Ta4WRu3 (P4/mmm) / AM05 / E<sub>form</sub>: -0.3 eV per atom
ordered Zr<sub>0.5</sub>Ti<sub>0.5</sub>O<sub>2</sub> (C2), -3% isotropic strain within the (001) plane / rigid-ion Morse (force field) (remark: doubtful) / total energy per atom referenced to zero strain: 30.96 meV/atom / direction-averaged in-plane stress σ<sub>ip</sub> (positive for tension): -12.85 GPa
RbKBaSrI6 (R3) / DFT (PBEsol) / mean clamped-ion dielectric constant: 3.167 / long-wavelength refractive index n<sub>∞</sub> averaged over polarisation directions: 1.780 / n<sub>e</sub> − n<sub>o</sub>: -0.004
YNi2Ga (P63/mmc) / PBEsol+DMFT / largest paramagnetic-state d-shell local moment at long times: 0.047 Bohr magnetons / largest instantaneous d-electron local moment: 0.990 Bohr magnetons / QP mass enhancement: 1.171
Fe<sub>4</sub>NbSc (F-43m) / vdW-DF-cx / electronic density of states near the Fermi level (within about 0.2 eV): 1.060 states/eV per atom / spin polarisation of the electronic states near the Fermi level: -19.62 % / max. atomic spin moment m<sub>s</sub>: 1.599 Bohr magnetons
TlCd2BO3BrCl (R3) / DFT (PBEsol) / E<sub>form</sub>: -1.4 eV per atom
MoV<sub>5</sub> (P-3m1), +1.2% isotropic strain within the (0001) plane / PET-OMAD-S (machine-learned potential) (remark: without LO-TO splitting) / highest Γ-point phonon frequency: 291 1/cm
Al<sub>2</sub>GaN<sub>3</sub> (P6<sub>3</sub>mc), under an applied pressure of 4 GPa / DFT (LDA) / computed lowest direct bandgap: 3.417 eV [observed: Al2GaN3 (alloy, P63mc): band gap = 4.87 eV (film, optical transmittance and reflectance)]
TiSi<sub>3</sub>C<sub>4</sub> (Amm2), -1% isotropic strain within the (001) plane / DFT (PBEsol) (remark: without LO-TO splitting) / highest Γ-point phonon frequency: 816 1/cm
ordered Cd<sub>0.5</sub>Mg<sub>0.5</sub>Te (P4/mmm) / MS2 / electronic density of states near the Fermi level (within about 0.2 eV): 0.270 states/eV per atom / average Fermi velocity: 4.277 10⁵ m/s
Ru2Ni (I4/mmm) / vdW-DF-C09 / electronic density of states near the Fermi level (within about 0.2 eV): 1.240 states/eV per atom / average Fermi velocity: 3.690 10⁵ m/s
ordered In₀.₅Al₀.₅GaPBi (No. 38) / WC (remark: doubtful: it includes the strain energy of another functional's geometry) / excess enthalpy over a mechanical mixture of Amm2 InGa<sub>3</sub>P<sub>2</sub>Bi<sub>2</sub> and Amm2 InAl<sub>3</sub>P<sub>2</sub>Bi<sub>2</sub>: 2.589 meV/atom
Cd<sub>6</sub>PtPdSr<sub>2</sub> (Amm2) / PET-OMAD-S (machine-learned potential) / lowest zone-center optical phonon frequency (negative if imaginary): 42.55 1/cm
Mo3AlCN (P-3m1) / SCAN+rVV10 (remark: doubtful: it includes the strain energy of another functional's geometry) / E<sub>form</sub>: -0.1 eV per atom
ZrHf<sub>2</sub>Sc<sub>9</sub> (Immm), uniaxial [010] strain of -0.75% / HSEsol / electronic density of states near the Fermi level (within about 0.4 eV): 1.199 states/eV per atom / total energy per atom referenced to zero strain: 0.150 meV/atom / uniaxial stress (+ tensile, − compressive): -0.328 GPa
Zn<sub>3</sub>CdSeTe<sub>3</sub> (R3m), under an applied pressure of 8 GPa / DFT (PBEsol) (remark: doubtful) / mean clamped-ion dielectric constant: 8.505 / long-wavelength refractive index n<sub>∞</sub> averaged over polarisation directions: 2.916